First-principles data

r²SCAN linear response run on LiNi2FeO4 (I-4m2) finished: T_N^MFA (linear response) = 641 K
DFT (r2SCAN) run on BaSr2SiO5 (I4/mcm) finished: mean atomic volume = 14.9 Å³ per atom
DFT (r2SCAN) run on TiO2 (titania) (P4_2/nmc) finished: crystallographic density D_x = 4.49 g/cc, energy relative to competing phases = 121 meV atom⁻¹, cohesion energy = 6.66 eV per atom; vs experiment: TiO2 (orthorhombic): density = 4170 kg/m³ (293 K); TiO2 (phase not stated): cohesive energy = 6.62 eV per atom
hybrid DFT (HSE06) run on cotunnite-type barium dihydride finished: computed smallest direct band-gap energy E_g,dir = 4.42 eV
DFT (r2SCAN) run on Mn2SnSb (P-6m2) finished: crystallographic density D_x = 6.90 g/cc, cohesion energy = 3.20 eV per atom, density of states at the Fermi energy = 0.384 per eV per atom
DFT (PBE) run on LaBO3 (R-3c) finished: magnetization M = 0.00 μB/atom
r²SCAN+U run on Cs3Ru2Cl9 (R3m) finished: mean atomic volume = 28.9 Å³ per atom; vs experiment: Cs3Ru2Cl9 (P63/mmc): volume = 28.31 Å³/atom (diffraction)
DFT (r2SCAN) run on Y2Mg4Ga2Si (Amm2) finished: heat of formation = -0.43 eV per atom